DFT results

Compound & Symmetry & System & experiment & Theory & Remark & Result \\
\hline
MoBr₃ (molybdenum tribromide) & Pmmn & neutral vacancy on the Mo sublattice, 32-atom host supercell & - & HSE06 hybrid DFT & doubtful & theoretical max. energy gap near EF 0.667 eV \\
MgMnC2O6 & R-3 & Fe substituting for Mn, 1 in 4 & - & HSE06 hybrid DFT & - & theoretical HOMO-LUMO energy gap ΔEHL 4.163 eV; total magnetic moment per cell 19 μB; maximum local spin moment 4.621 μB \\
(110) intermetallic ScPdCuSn surface & F4̄3m & 6.8 Å thick & - & r2SCAN meta-GGA & - & vacuum work function 4.19 eV \\
EuGe2-type barium disilicide & - & - & BaSi2 (Pnma): band gap = 1.24 eV (diffuse reflectance) & HSE06 hybrid DFT & - & theoretical Eg 0.00 eV \\
tantalum niobium oxide TaNbO₅ & C2 & neutral Ta-on-Nb antisite, 28-atom host supercell & - & mBJ & - & theoretical max. energy gap near EF 3.729 eV; theoretical HOMO-LUMO energy gap ΔEHL 3.729 eV \\
Sc₂Te₃ (scandium(III) telluride) & Fddd & - & volume = 29.41 Å³/atom (298 K, diffraction) & DFT (PBEsol) & - & volume per atom 28.5 A^3/atom \\
(110) intermetallic Ru₂RhPt surface & P4mm & 3.8 Å thick & - & BEEF-vdW & - & surface energy 2.47 J m-2 \\
(112̄0) Br1 Cl2 Cs3 surface & P3̄m1 & 12.4 Å thick & - & rMGGAC & - & ionization potential (IP) 5.62 eV \\
Sc6RuTe2 & P31m & P substituting for Te, 1 in 6 & - & r2SCAN meta-GGA & - & lattice constant a 7.632 Å; unit-cell edge length c 3.873 Å; ⟨d⟩ from the doped site to its 9 NNs 2.867 Å; lattice volume change on a per-atom basis -1.749 % \\
Fr2NaAlCl6 & Fm-3m & - & - & r2SCAN+rVV10 & doubtful & harmonic average of the effective mass of holes over crystal directions 2.091 m_e \\
intermetallic MgZrGa₆ & P4/mmm & neutral Ga-on-Mg antisite, 32-atom host supercell & - & HSE06 hybrid DFT & - & density of states within about 0.4 eV of the Fermi energy 0.314 states/eV per atom \\
B-V2O5 & C2/c & Pt substituting for V, 8.33% Pt & - & r2SCAN+D3(BJ)-ATM & - & total magnetic moment per cell 1 μB; maximum local spin moment 0.422 μB \\